Pd5Si (R32)
functional: r2SCAN
volume: 14.4 Å³ per atom

In2B2AsP3 (Pm)
functional: r2SCAN+SOC
volume: 18.4 Å³ per atom

SnHfS2 (R-3m)
functional: r2SCAN
volume: 23.8 Å³ per atom

CdCaO2 (R-3m)
functional: PBEsol
volume: 13.2 Å³ per atom

GaAl5Sb5As (Cm)
functional: r2SCAN+SOC
volume: 28.2 Å³ per atom

Ge2Sn3Si2C (Amm2)
functional: LDA
volume: 22.0 Å³ per atom

Ga2AlBSb3As (Pm)
functional: HSE06
volume: 24.4 Å³ per atom

Al3GaIn2Sb6 (P3m1)
functional: PET-OMat-S (machine-learned potential)
volume: 32.3 Å³ per atom

HfSnO3 (R3m)
functional: PET-OMAD-S+D3(BJ) (machine-learned potential)
volume: 13.8 Å³ per atom

PdY (Cmcm)
functional: LDA
volume: 20.8 Å³ per atom

RuSrBa2O6 (I4/m), ε_biax = -0.5% in the (001) plane
functional: r2SCAN
remark: not the ground state
volume: 15.4 Å³ per atom

W3Al (P4/mmm)
functional: r2SCAN
volume: 15.5 Å³ per atom

Al3InP4 (P-43m)
functional: BLYP
volume: 22.9 Å³ per atom

AuLa3 (P4/mmm)
functional: PET-OMat-S (machine-learned potential)
volume: 31.8 Å³ per atom

Ca5SeS3Te (Cm)
functional: PET-MAD-S 1.6 (machine-learned potential)
volume: 25.6 Å³ per atom

rhombohedral barium titanate, ε_biax = +2% in the (10-10) plane
functional: r2SCAN
volume: 13.4 Å³ per atom
experiment: unstrained BaTiO3 (R3m): volume 12.83 Å³/atom (diffraction)

Ca2N2Se (C2/c)
functional: PBEsol
remark: doubtful: two programs disagree under PBEsol
volume: 18.0 Å³ per atom

Co2CaSiSb (Fmm2)
functional: HSE06
volume: 16.8 Å³ per atom

Ti2SSe3 (Pm), under uniaxial strain of +3% in the [100] direction
functional: BEEF-vdW
volume: 23.8 Å³ per atom

WNb3 (Pm-3n)
functional: r2SCAN
volume: 17.8 Å³ per atom

PdGeS4 (P2/m)
functional: optPBE-vdW
volume: 20.7 Å³ per atom

MgSe (magnesium selenide) (P42/mnm)
functional: PET-OMAD-S (machine-learned potential)
volume: 27.3 Å³ per atom

Co3Ir3CrV (P-6m2)
functional: MACE-MPA-0 (machine-learned potential)
volume: 12.6 Å³ per atom

Zn3BeTe4 (P-4m2), ε_biax = +1.2% in the (100) plane
functional: LDA
volume: 26.1 Å³ per atom